When a freestanding sheet of Ga4Se3Te3 (at the lattice parameters of Sb4Se3Te3) is calculated with r2SCAN (remark: doubtful: a control may not isolate what it is meant to, or may not be quite as described), the calculated bandgap energy is 0.5 eV. When rutile TiO2 (P42/mnm) (-0.75% uniaxial strain along [001]) is calculated with PBEsol, the calculated smallest valence-to-conduction band gap at the same k-point is 1.886 eV. When unstrained TiO2 (rutile, P42/mnm) is measured, the smallest direct gap is 3.2 eV. We ran PBE+D3(BJ) on ScB5P6 (Amm2) and found that its DOS within ~0.4 eV of E_F is 0.236 states/eV per atom. When PtPbCSn (P3m1) is calculated with PBE, the crystal density is 10.16 g/cm3, the average nearest-neighbor distance is 2.381 Å, the lattice parameter along the a axis is 3.709 Å, the c-axis lattice parameter is 14.63 Å and the average distance from the Pt site to its first coordination shell is 2.668 Å. When Hf2ZrTi2N5 (Imm2) ((100) plane strained biaxially by -0.8%) is calculated with MACE-MPA-0 (machine-learned potential), the average volume per atom is 11 Å^3/atom. We ran PBE on MnCo (P4/mmm) ((110) plane strained biaxially by -1%) and found that its net magnetization is 0.4 μ_B/atom. We ran r2SCAN on a freestanding sheet of MoPtSe2Te2 (remark: doubtful: a missing or small moment may come from starting with too little spin, or none) and found that its average nearest-neighbor distance is 2.558 Å, its thickness t measured between outermost atomic centres is 3.464 Å, its lattice parameter along the a axis is 3.599 Å, its lattice parameter b is 6.300 Å and its Mo-site bond length averaged over the 8 nearest neighbours is 2.747 Å. When In3Al2As2Sb3 (Imm2) ((001) plane strained biaxially by -1.5%) is calculated with PBE, the energy difference ΔE with respect to the unstrained lattice is 3.113 meV per atom and the direction-averaged in-plane stress σ_ip (positive for tension) is -1.086 GPa. When a sheet of Hf4TiSe10 is calculated with PBEsol (remark: doubtful: the gap is so narrow that the bands may be crossed or inverted), the calculated bandgap energy is 0.0 eV. When Ru4SiGe3 (R3) is calculated with PBE, the crystal density is 9.438 g/cm3, the average nearest-neighbor distance is 2.440 Å, the lattice parameter along the a axis is 6.898 Å, the c-axis lattice parameter is 8.330 Å and the Ru-site bond length averaged over the 13 nearest neighbours is 2.778 Å. When Mo2S3Se (P3m1) ((0001) plane strained biaxially by -1.5%) is calculated with PBE0@PBE, the calculated bandgap energy is 1.9 eV. In experiments on Mo2S3Se (alloy, P63/mmc), the optical gap is 1.79 eV (1 layer, photoluminescence). We ran r2SCAN on perovskite KZnF3 (Pm-3m) and found that its lattice parameter along the a axis is 4.050 Å, its crystal density is 4.037 g/cm3, its average nearest-neighbor distance is 2.193 Å, its minimum first-shell coordination distance d_min of Zn is 2.025 Å and its distance from Zn to its farthest first-shell neighbor is 2.025 Å. In the lab, KZnF3 (Pm-3m) shows a = 4.056 Å (cubic perovskite) and a density of 4.02 g/cm³ (perovskite). When PdPtGeSi (Pm) is calculated with r2SCAN (remark: doubtful: it includes the strain energy of another functional's geometry), the heat of formation is -0.5 eV per atom. We ran PBE+SOC on NaBrF2 (R-3m) (at the lattice parameters of NaIF2) and found that its calculated bandgap energy is 2.4 eV. We ran GW (G0W0 from PBE) on PbSe (Cmcm) and found that its calculated smallest valence-to-conduction band gap at the same k-point is 1.099 eV. When PbSe (rocksalt, Fm-3m) is measured, the smallest direct gap is 0.29 eV (300 K, direct). When Tl3VF8 (Cmcm) is calculated with PBE+U, the lattice parameter along the a axis is 8.367 Å, the lattice parameter b is 17.41 Å and the c-axis lattice parameter is 7.112 Å. We ran r²SCAN+D3(BJ) on SrCa2F6 (I4/mmm) and found that its C33 is 161.7 GPa, its C44 is 33.82 GPa, its ν_VRH is 0.295, its polycrystalline P-wave velocity is 6.182 km/s, its v_t (polycrystal) is 3.332 km/s and its Debye temperature derived from elastic moduli is 457.6 K. We ran PET-OMat-S (machine-learned potential) on Sr3SeTe2 (P-6m2) and found that its VRH shear modulus G is 19.37 GPa, its modulus of elasticity (Hill average) is 48.81 GPa, its C11 is 56.03 GPa, its C12 is 22.20 GPa, its C13 is 18.95 GPa and its C33 is 73.89 GPa. We ran PET-OMat-S+D3(BJ) (machine-learned potential) on Cd2HgSe3 (P3m1) and found that its C44 is 11.60 GPa, its ν_VRH is 0.372, its polycrystalline P-wave velocity is 3.249 km/s, its v_t (polycrystal) is 1.465 km/s and its Debye temperature derived from elastic moduli is 160.2 K. We ran PBE on SmFe5In (P63/mmc) and found that its heat of formation is 0.0 eV per atom. When V2ZrSnH2 (Pmm2) is calculated with PET-OMat-S (machine-learned potential) (remark: doubtful), the incompressibility is 131 GPa. When PbSnSeTe (R3m) is calculated with PBE (remark: doubtful: the gap is so narrow that the bands may be inverted), the hole effective mass m_h* harmonically averaged over directions is 0.084 mₑ. When Ta3WVC5 (Imm2) is calculated with PBEsol, the distance from C to its farthest first-shell neighbor is 2.221 Å. When TiMoN (P21/c) is calculated with PET-OMAD-S (machine-learned potential), the v_t (polycrystal) is 3.511 km/s and the Debye temperature derived from elastic moduli is 512.8 K.